Crystal & Space group & Case & Theory & Remark & Result & expt. \\
\hline
Sc$_4$Ir$_7$Si$_6$ & Im-3m, No. 229 & - & r²SCAN & - & rms displacement along one axis at 0 K (Sc) 0.048 Å; rms displacement along one axis at 0 K (Ir) 0.027 Å; rms displacement along one axis at 0 K (Si) 0.045 Å & - \\
CeTi$_2$O$_6$ & C2/c, No. 15 & - & r²SCAN & - & volume 11.8 Å³/atom & volume = 12.28 Å³/atom (diffraction) \\
Se$_2$F & P1, No. 1 & - & r²SCAN and r²SCAN+rVV10 & signs depend on the cell's orientation & ions' part of the Pockels coefficient (r13) -17.0 pm/V; ions' part of the Pockels coefficient (r11) 13.6 pm/V; ions' part of the Pockels coefficient (r53) 10.3 pm/V; ions' part of the Pockels coefficient (r31) 8.78 pm/V; ions' part of the Pockels coefficient (r51) -6.69 pm/V; ions' part of the Pockels coefficient (r12) -4.53 pm/V & - \\
kiddcreekite (Cu$_6$SnWS$_8$) & - & hole carriers & HSE06 + spin-orbit coupling & - & Seebeck coefficient at 300 K (doping 1e+18 per cm³) 626 μV/K; Seebeck coefficient at 300 K (doping 1e+19 per cm³) 428 μV/K; Seebeck coefficient at 300 K (doping 1e+20 per cm³) 234 μV/K; Seebeck coefficient at 300 K (doping 1e+21 per cm³) 77 μV/K & - \\
Cs$_2$AgSbCl$_6$ double perovskite & Fm-3m, No. 225 & - & r²SCAN + spin-orbit coupling & - & undoped carriers of each sign (900 K) 7.8e+15 per cm³ & - \\
Zr$_2$Ni$_2$AlSb & I-42d, No. 122 & electron carriers & HSE06 + spin-orbit coupling & - & Seebeck coefficient at 600 K (doping 1e+18 per cm³) -597 μV/K; Seebeck coefficient at 600 K (doping 1e+19 per cm³) -425 μV/K; Seebeck coefficient at 600 K (doping 1e+20 per cm³) -234 μV/K; Seebeck coefficient at 600 K (doping 1e+21 per cm³) -77 μV/K & - \\
Dy$_2$NiAs$_2$ & P6$_3$/mmc, No. 194 & - & r²SCAN + spin-orbit coupling & The undoped crystal's own electrons and holes change the coefficient by 10 μV/K or more up to 10²¹ per cm³ at 300 K, up to 10²¹ at 600 K and up to 10²¹ at 900 K, and the second set's often at heavier doping and lower temperature too. Those values, of which some even have their sign reversed, hang on the overlap, and on giving electrons and holes the same relaxation time. r2SCAN can close a real gap. In the DFT code and without spin-orbit coupling, HSE06 gives these bands no gap & undoped conductivity over relaxation time (a, 300 K) 100 ×10¹⁸ per Ω m s; undoped conductivity over relaxation time (a, 600 K) 110 ×10¹⁸ per Ω m s; undoped conductivity over relaxation time (a, 900 K) 120 ×10¹⁸ per Ω m s; undoped conductivity over relaxation time (c, 300 K) 56 ×10¹⁸ per Ω m s; undoped conductivity over relaxation time (c, 600 K) 54 ×10¹⁸ per Ω m s; undoped conductivity over relaxation time (c, 900 K) 52 ×10¹⁸ per Ω m s & - \\
γ-Cu$_3$SbS$_3$ & - & electron carriers & HSE06 + spin-orbit coupling & - & Seebeck coefficient at 300 K (doping 1e+18 per cm³) -601 μV/K; Seebeck coefficient at 300 K (doping 1e+19 per cm³) -403 μV/K; Seebeck coefficient at 300 K (doping 1e+20 per cm³) -209 μV/K; Seebeck coefficient at 300 K (doping 1e+21 per cm³) -58 μV/K & - \\
rock-salt ThC & Fm-3m & - & r²SCAN & - & states at Fermi level with spin-orbit coupling 0.53 per eV per atom & - \\
Gd$_2$GeI$_2$ & P-3m1, No. 164 & - & r²SCAN+rVV10 & may be too low, without LO-TO splitting & highest phonon frequency 206 cm-1 & - \\
Ti$_2$Fe$_4$Al$_3$ & P-3m1, No. 164 & - & r²SCAN & - & net magnetic moment 0.11 μB/atom & - \\
Ba$_3$SiO$_5$ & P-43m, No. 215 & - & r²SCAN & - & calculated least direct gap 3.46 eV & - \\